compound & space group & system & measured & method & remark & result \\
\hline
PbCu$_2$Dy & Fm$\bar{3}$m, No. 225 & - & - & r2SCAN & - & bulk modulus B 69 GPa \\
BiGeSe$_{2}$Y$_{4}$ & Imma, No. 74 & Imma ordering, 62% unlike pairs & - & GAM & doubtful: it includes the strain energy of another functional's geometry & formation energy from the elements -0.8 eV atom⁻¹ \\
AuO$_{5}$PZr & C2/c, No. 15 & constrained to the AgZrPO$_{5}$ lattice & - & r2SCAN & doubtful & reciprocal of the direction-averaged inverse hole effective mass 3.398 m_e \\
AgBi2S3Cl & P21/m & +2% biaxial strain in the (001) plane, other dimensions held & - & rSCAN & doubtful & reciprocal of the direction-averaged inverse hole effective mass 0.709 m_e \\
RbCdBiBr6 & P312 & - & - & r2SCAN & - & bulk modulus B 13 GPa \\
CuGe$_{2}$Rb & P4$_{2}$/mmc, No. 131 & - & - & MACE-MPA-0 (machine-learned potential) & without LO-TO splitting & highest optical phonon frequency at Γ 358 1/cm \\
BaLa2Ir & R-3m & -0.5% biaxial strain in the (0001) plane & - & HSE06 & - & calculated band-gap energy 0.0 eV \\
Ti2Se & P63/mmc & - & - & HSE06 & - & calculated band-gap energy 0.0 eV \\
CuNiPd$_{4}$Sn$_{2}$ & Pmmm, No. 47 & - & - & LDA & - & DOS near E$_{F}$ (about ±0.2 eV) 0.403 states/eV per atom \\
Al$_{4}$AuCuHf$_{6}$ & I4/mmm, No. 139 & - & - & HSE06 & - & bulk modulus B 120 GPa \\
CdMnSe$_{2}$ & R3m, No. 160 & - & - & LDA & not the ground state & cell volume per atom 26 Å³ per atom \\
Co$_{8}$Ti & I4/mmm, No. 139 & - & - & PBEsol & - & cell volume per atom 11 Å³ per atom \\
Ba$_{2}$O$_{5}$Y$_{2}$ & P2$_{1}$/c, No. 14 & - & - & r2SCAN & doubtful: the cell's symmetry or starting geometry may have kept it from a lower structure & crystal density 3.982 g/cm³ \\
CdPb$_{5}$S$_{3}$Se$_{3}$ & P4/mmm, No. 123 & - & - & r2SCAN & - & bulk modulus B 52 GPa \\
Mo$_{5}$TaTiV & I4mm, No. 107 & - & - & HSE06 & - & formation energy from the elements -0.1 eV atom⁻¹ \\
full-Heusler Co$_{2}$SnZr & - & - & - & PET-OMat-S (machine-learned potential) & - & formation energy from the elements -0.4 eV atom⁻¹ \\
B$_{2}$NP & Amm2, No. 38 & - & - & r2SCAN & - & strong optical absorption onset E$_{onset}$ at 10 μm⁻¹ 2.096 eV; spectral reflectance at 589 nm 30.10 %; refractive index at 589 nm 3.357; imaginary refractive index (589 nm) 0.475; refractive index at 193 nm 2.168; imaginary refractive index (193 nm) 0.587 \\
ordered Al$_{0.625}$Ga$_{0.375}$N & C222, No. 21 & uniaxial strain ε = -0.75% along [100] & - & HSE06 & - & calculated E$_{g}$^dir 3.735 eV; strain energy 0.847 meV atom⁻¹; uniaxial stress (tension positive) -3.986 GPa \\
Ge$_{4}$Ir$_{5}$RuTa$_{2}$ & I4/mmm, No. 139 & - & - & PBEsol & - & formation energy from the elements -0.3 eV atom⁻¹ \\
cesium monoantimonide & P2$_{1}$/c, No. 14 & - & CsSb (P212121): volume 46.16 Å³/atom (diffraction) & PBEsol & - & cell volume per atom 46 Å³ per atom \\
MgAg2F8 & I422 & - & - & r2SCAN & - & median optical transition energy 4.267 eV \\
MgO$_{6}$TaTi$_{2}$ & R3, No. 146 & (0001) in-plane biaxial strain of +1.6%, no out-of-plane cell relaxation & - & r2SCAN & doubtful: the average over energy may be far from the value at the Fermi level itself, and can even change the other way & DOS near E$_{F}$ (about ±0.2 eV) 0.451 states/eV per atom \\
CdI2-type silicon(IV) sulfide & - & - & SiS2 (Ibam): formation enthalpy -250.6 kJ/mol (298 K) & PET-OMat-S+D3(BJ) (machine-learned potential) & - & formation energy from the elements -0.7 eV atom⁻¹ \\
AlV$_{2}$ & I4/mmm, No. 139 & constrained to the Nb$_{2}$Al lattice & - & r2SCAN & - & Debye temperature Θ$_{D}$ from the average sound velocity 434.8 K \\